DFT results

PbCO3 in Pmmn
functional: PET-OMat-S (machine-learned potential)
mean atomic volume: 13.4 Å3/atom
lab value: PbCO3 (Pnma): volume 13.50 Å³/atom (diffraction)

cubic Al1 Ni1 Ti6 in Pm$\bar{3}$, cubic, +1% isotropic strain within the (001) plane
functional: r2SCAN
mass density: 4.873 g/cm^3
mean NN distance: 2.517 Å
shortest bond length from Al to its first coordination sphere: 2.809 Å
largest Al–ligand distance in the first coordination shell: 2.846 Å
strain along the (001) plane normal: -0.860 %

orthorhombic Ir2 Ti1 in Cmcm, orthorhombic
functional: SevenNet-0 (machine-learned potential)
remark: doubtful: it relaxed to a cell whose proportions differ from the given one's by over 8%
bulk modulus: 283 GPa

orthorhombic Mo7 Ti1 in Cmmm, orthorhombic
functional: EAM (force field)
lowest zone-center optical phonon frequency (negative if imaginary): 53.24 cm⁻¹

orthorhombic Sc2 Se2 Te1 in Immm, orthorhombic, (001) plane strained biaxially by +1%, remaining dimensions unchanged
functional: SCAN+rVV10
hole effective mass (harmonic mean over directions): 0.259 mₑ
elastic strain energy: 1.771 meV atom⁻¹
mean in-plane normal stress in the tension-positive convention: 1.354 GPa

Mg3HgS2Se2 in R3m
functional: HSE06
computed energy gap: 2.15 eV

Hf2CS MAX phase in P63/mmc
functional: SCAN
DOS within ~0.2 eV of E$_{F}$: 0.169 states/eV per atom

cubic F6 Mg1 Mn1 Rb2 in Fm$\bar{3}$m, cubic, magnetic moments reversed on every other (001) plane
functional: r2SCAN
net spin moment: 0.00 Bohr magnetons per atom